InGaAsBi (Pmm2), fixed InGaAsSb cell | MS2 (remark: doubtful) | electronic DOS in a window of about ±0.2 eV centered on the Fermi energy: 0.050 states/eV per atom
Ti₂ZrN₃ (Immm), -1% equibiaxial strain in (001) | r²SCAN+rVV10 | electronic DOS in a window of about ±0.2 eV centered on the Fermi energy: 0.405 states/eV per atom
NiLaO₃ (Pm3̄m) | LAK | electronic DOS in a window of about ±0.2 eV centered on the Fermi energy: 0.238 states/eV per atom
VCSi (Fdd2), under 1.5 GPa pressure | GGA-PBE | electronic DOS in a window of about ±0.2 eV centered on the Fermi energy: 0.548 states/eV per atom
HfNb2N3 (Immm) | GGA-PBE | electronic DOS in a window of about ±0.2 eV centered on the Fermi energy: 0.312 states/eV per atom
Ti₂NiHfSi₄ (P4/mmm) | WC | electronic DOS in a window of about ±0.2 eV centered on the Fermi energy: 0.576 states/eV per atom
SnMnSe₃ (R3), +2% axial strain in the [0001] direction | r²SCAN | electronic DOS in a window of about ±0.2 eV centered on the Fermi energy: 0.418 states/eV per atom | degree of spin polarisation around EF: 38.90 % | largest on-site spin moment: 4.284 Bohr magnetons
Fe₃MnNi₄ (I4/mmm) | WC | electronic DOS in a window of about ±0.2 eV centered on the Fermi energy: 0.969 states/eV per atom | degree of spin polarisation around EF: -22.36 % | largest on-site spin moment: 2.887 Bohr magnetons
In₂Ga₃As₃Bi₂ (R3m), fixed In₂Ga₃As₃Sb₂ cell | LDA | electronic DOS in a window of about ±0.2 eV centered on the Fermi energy: 0.137 states/eV per atom
CoFeBaAs₂ (I4̄m2), -2.4% equibiaxial strain in (100) | GGA-PBE | electronic DOS in a window of about ±0.2 eV centered on the Fermi energy: 0.571 states/eV per atom | E_strained − E_unstrained: 11.64 meV atom⁻¹ | direction-averaged in-plane stress σip (positive for tension): -3.928 GPa
RuWN₂ (P6₃/mmc) | WC | electronic DOS in a window of about ±0.2 eV centered on the Fermi energy: 0.713 states/eV per atom
1T-PdSe2 (P-3m1) | rVV10 | electronic DOS in a window of about ±0.2 eV centered on the Fermi energy: 0.447 states/eV per atom | ΔE (vs. Pbca phase): -19.55 meV atom⁻¹
TaPbGe₂ (Pmm2) | r²SCAN (remark: doubtful) | electronic DOS in a window of about ±0.2 eV centered on the Fermi energy: 0.363 states/eV per atom
MoReS2Se2 (P-6m2), +1.5% uniaxial strain along [11-20] | optB88-vdW | electronic DOS in a window of about ±0.2 eV centered on the Fermi energy: 0.555 states/eV per atom | E_strained − E_unstrained: 2.192 meV atom⁻¹ | uniaxial stress (+ tensile, − compressive): 1.852 GPa
Ga₂In₂SeTe₃ (Pmm2) | revTPSS | electronic DOS in a window of about ±0.2 eV centered on the Fermi energy: 0.400 states/eV per atom
Nb₂SrBaO₆ (P4/mmm) | GGA-PBE (remark: doubtful) | electronic DOS in a window of about ±0.2 eV centered on the Fermi energy: 0.252 states/eV per atom
ZnSbAsO (P4/nmm), under 3 GPa pressure | LDA | electronic DOS in a window of about ±0.2 eV centered on the Fermi energy: 0.136 states/eV per atom
NiFe (Pmmn) | GGA-PBEsol | electronic DOS in a window of about ±0.2 eV centered on the Fermi energy: 0.887 states/eV per atom | degree of spin polarisation around EF: -50.57 % | largest on-site spin moment: 2.481 Bohr magnetons | orientationally averaged unscreened plasma frequency: 5.650 eV | (ρλ)_avg over directions: 7.578 10⁻¹⁶ Ω m²; vs measured: NiFe (alloy, Fm-3m): ordered moment 2.6 μB (for Fe, neutron diffuse scattering)
211 MAX phase AlV₂C, +2% equibiaxial strain in (0001) | SCAN | electronic DOS in a window of about ±0.2 eV centered on the Fermi energy: 0.567 states/eV per atom
Pd₅PtSi₃ (Amm2), +2.25% axial strain in the [001] direction | r²SCAN | electronic DOS in a window of about ±0.2 eV centered on the Fermi energy: 0.194 states/eV per atom
NbTiSr₂O₆ (I4/m), -1% axial strain in the [100] direction | r²SCAN | electronic DOS in a window of about ±0.2 eV centered on the Fermi energy: 0.219 states/eV per atom | E_strained − E_unstrained: 1.041 meV atom⁻¹ | uniaxial stress (+ tensile, − compressive): -2.413 GPa
MnCrTe₂ (Pnnm), +1.5% equibiaxial strain in (001) | LDA | electronic DOS in a window of about ±0.2 eV centered on the Fermi energy: 0.774 states/eV per atom | largest on-site spin moment: 2.988 Bohr magnetons | E_strained − E_unstrained: 2.565 meV atom⁻¹ | direction-averaged in-plane stress σip (positive for tension): 1.598 GPa
CsCl-type RuV | r²SCAN | electronic DOS in a window of about ±0.2 eV centered on the Fermi energy: 1.504 states/eV per atom | average electron speed at the Fermi level: 3.210 10⁵ m/s
Ir₂ThSi₂ (P4/nmm), -1.5% equibiaxial strain in (001) | LAK (remark: doubtful) | electronic DOS in a window of about ±0.2 eV centered on the Fermi energy: 0.465 states/eV per atom
BiIn (Immm), uniaxial strain ∥ [100]: +1%, transverse dimensions constant | GGA-PBE | electronic DOS in a window of about ±0.2 eV centered on the Fermi energy: 0.441 states/eV per atom | average electron speed at the Fermi level: 11.43 10⁵ m/s
MoVS4 (P-6m2) | LDA | electronic DOS in a window of about ±0.2 eV centered on the Fermi energy: 0.511 states/eV per atom | largest on-site spin moment: 0.001 Bohr magnetons
B2 RhTi (Pm3̄m) | LDA | electronic DOS in a window of about ±0.2 eV centered on the Fermi energy: 1.399 states/eV per atom | average electron speed at the Fermi level: 3.610 10⁵ m/s
ZnCoPb₂S₄ (P4/mmm), under 1 GPa pressure | BLYP | electronic DOS in a window of about ±0.2 eV centered on the Fermi energy: 0.551 states/eV per atom | degree of spin polarisation around EF: -71.64 % | largest on-site spin moment: 1.291 Bohr magnetons
Sn2HgSeTe2 (P-3m1) | GGA-PBE | electronic DOS in a window of about ±0.2 eV centered on the Fermi energy: 0.372 states/eV per atom
VTi₂ZrSi₄ (Pmmm) | r²SCAN | electronic DOS in a window of about ±0.2 eV centered on the Fermi energy: 0.521 states/eV per atom
NiSc₆Te₂ (P6̄2m) | GGA-PBE | electronic DOS in a window of about ±0.2 eV centered on the Fermi energy: 1.264 states/eV per atom
Ni₃TaGeSi₃ (Pm), +1.5% equibiaxial strain in (001) | GGA-PBEsol | electronic DOS in a window of about ±0.2 eV centered on the Fermi energy: 0.437 states/eV per atom | E_strained − E_unstrained: 3.895 meV atom⁻¹ | direction-averaged in-plane stress σip (positive for tension): 3.180 GPa